Formula	experiment	Functional	Formation energy [eV/atom]
B2 rhodium aluminide	formation enthalpy = -212.7 kJ/mol (powder, direct synthesis calorimetry)	r2SCAN	-1.17